Computed values

Crystal  Symmetry  Case  expt.  Functional  Remark  Result
MnHgTe₂ (112̄0)  R3̄m  5.7 Å thick  -  PBEsol  -  surface energy 0.55 J/m2
TiIrO4  I41md  -  -  MACE-MPA-0 (machine-learned potential)  -  bulk modulus 216 GPa
BiSF  -  O substituting for S in a sheet, 14.3% O  -  r2SCAN  doubtful  ionization potential 7.26 eV
Cu₂Sb₂S₅  -  substitutional Cd on the Sb site (Cd_Sb) in a sheet, 1/8 substitution  -  PET-MAD-S 1.6 (machine-learned potential)  doubtful: the cells may differ in a second way, such as a distortion that only some of them made, so their differences needn't come from the stated change  substitution energy 0.14 eV
BaSb3  C2/m  P substituting for Sb (3-fold site), 1 in 24  -  r2SCAN  -  substitution energy 0.26 eV
ZrCoGe (001)  Pnma  14.3 Å thick  -  LDA  doubtful: it includes the strain energy of another functional's geometry  surface energy 2.71 J/m2
Cs₂CuMnCl₆  I4/mmm  -  -  SevenNet-0 (machine-learned potential)  -  volume 28.6 Å³/atom
Mg₂ScZn  P4mm  -  -  LDA  -  density of states within about 0.2 eV of the Fermi level 0.832 states/eV per atom; mean Fermi velocity 3.830 10⁵ m/s
ordered PtS₀.₇₅Se₁.₂₅  -  substitutional Sn on the Pt site (Sn_Pt) (site 3 of 4) in a sheet, 1/12 substitution  -  HSE06  -  computed widest gap near the Fermi level 2.125 eV; computed gap between filled and empty levels 2.125 eV
CsRbNa₂Cd₂O₄  C2  -  -  PBEsol  -  electron effective mass 0.30 m_e
ZrNbSe₄  P2/m  2D slab, 2 ML  -  r2SCAN+D3(BJ)  -  work function 5.19 eV
CsRbLa2O4  P-6m2  -  -  HSE06  -  computed widest gap near the Fermi level 4.386 eV; computed gap between filled and empty levels 4.386 eV
TaRuO4  I41md  (100) surface, 10.2 Å film  -  r2SCAN  -  work function 5.31 eV
LaRh₆In₅ (010)  Cmmm  6.8 Å thick  -  HSE06  -  computed band gap 0.00 eV
MgHg₃Se₂Te₂  Pmm2  substitutional P on the Se site (P_Se) (next to 4 Hg), 1/8 substitution  -  LDA  doubtful: it includes the strain energy of another functional's geometry  substitution energy 1.04 eV
BaNiGa₂  P2₁/m  -  -  HISS  -  computed band gap 0.00 eV
Cs₂CaCd₂S₄ (010)  C2/m  4.2 Å thick  -  HSE06  -  computed smallest direct gap 2.753 eV
Mg₂NiO₃  P3̄m1  neutral vacancy on the O sublattice (V_O) (next to 3 Mg and 3 Ni), 54-atom supercell, elemental reference states  -  LDA  doubtful: it includes the strain energy of another functional's geometry  formation energy 4.71 eV
PbCdI₄  C2/m  -  -  r2SCAN+D3(BJ)  -  lattice constant a 15.91 Å; lattice constant b 4.398 Å; lattice constant c 7.764 Å
potassium tetrafluoromanganate(III)  P2₁/c  -  volume 14.15 Å³/atom (293 K, diffraction)  r2SCAN  -  volume 14.2 Å³/atom
MgLaRh₄  F4̄3m  neutral Rh-on-Mg antisite defect (Rh_Mg), 24 atoms per supercell  -  HSEsol  -  density of states within about 0.4 eV of the Fermi level 0.723 states/eV per atom
Mg4CuO5  I4/mmm  (110) surface, 8.4 Å film  -  r2SCAN  -  mean distance to the nearest neighbour 2.064 Å; distance between the film's outermost nuclei 6.493 Å; shortest distance between two atoms 2.001 Å
MoAu₄  I4/m  -  -  r2SCAN-L  -  density of states within about 0.4 eV of the Fermi level 0.988 states/eV per atom
1T-niobium ditelluride  P3̄m1  2D slab, 2 ML  -  rVV10  -  cleavage energy 0.49 J/m2